First-principles data

formula & symmetry & system & observed & functional & remark & result \\
\hline
alpha-manganese(II) telluride & P6$_{3}$/mmc, No. 194 & -1% equibiaxial strain in (0001) & unstrained MnTe (NiAs type, P63/mmc): ordered moment 5 μB (for Mn) & PBE & - & average Fermi velocity 3.103 10⁵ m/s; maximum local spin moment 3.836 Bohr magnetons; energy relative to the unstrained structure 1.455 meV per atom; mean biaxial stress (tension positive) -0.747 GPa \\
YNbCoAu & Amm2 & at 6 GPa & - & LDA (VWN) & - & average Fermi velocity 3.377 10⁵ m/s \\
indium bismuthide (InBi) & Pmmn, No. 59 & -3% equibiaxial strain in (001) & - & r²SCAN+D4 & doubtful & average Fermi velocity 10.19 10⁵ m/s \\
La2CdPb & Amm2 & - & - & RPBE & - & average Fermi velocity 1.775 10⁵ m/s \\
InGaNSb & P3m1, No. 156 & - & - & LDA & doubtful & average Fermi velocity 4.328 10⁵ m/s \\
CrB-type calcium monosilicide & - & - & - & SCAN & doubtful & average Fermi velocity 3.690 10⁵ m/s \\
Li$_{2}$Zn & P6/mmm, No. 191 & - & - & PBE & doubtful & average Fermi velocity 6.898 10⁵ m/s \\
tungsten diarsenide (WAs$_{2}$) & I4/mmm, No. 139 & - & - & LDA & doubtful & average Fermi velocity 5.324 10⁵ m/s \\
gray antimony (Sb) & - & at 6 GPa & - & PBE+SOC & - & average Fermi velocity 6.714 10⁵ m/s \\
Fe$_{2}$OS & R$\bar{3}$m, No. 166 & in the Co$_{2}$OS lattice & - & PBEsol & - & average Fermi velocity 1.568 10⁵ m/s; maximum local spin moment 2.942 Bohr magnetons \\
AgNiPCl & R3m, No. 160 & - & - & r²SCAN+rVV10 & - & average Fermi velocity 2.293 10⁵ m/s \\
niobium mononitride (NbN) & Fm$\bar{3}$m, No. 225 & - & C11 608 GPa (295 K, neutron scattering), Poisson's ratio 0.26 (sound velocity); NbN (hexagonal epsilon-NbN, P63/mmc): longitudinal speed of sound 8.77 km/s (ceramic, 300 K, ultrasonic interferometry) & PBE & doubtful & average Fermi velocity 8.146 10⁵ m/s; C$_{11}$ 644.9 GPa; Poisson's ratio (Voigt–Reuss–Hill average) 0.322; polycrystalline longitudinal sound velocity 7.600 km/s \\
AgGaOS & P3m1 & - & - & PBEsol & doubtful & average Fermi velocity 2.593 10⁵ m/s \\
AgCuSn & P3m1, No. 156 & - & - & PBEsol & doubtful & average Fermi velocity 9.705 10⁵ m/s \\
ordered MnSe$_{0.5}$Te$_{0.5}$ & P$\bar{6}$m2, No. 187 & -1% equibiaxial strain in (11$\bar{2}$0) & - & LDA & - & average Fermi velocity 3.269 10⁵ m/s; maximum local spin moment 4.113 Bohr magnetons; energy relative to the unstrained structure 1.561 meV per atom; mean biaxial stress (tension positive) -1.194 GPa \\
CdMnSSe & R3m, No. 160 & - & - & LDA & not the ground state & average Fermi velocity 2.712 10⁵ m/s; maximum local spin moment 4.164 Bohr magnetons \\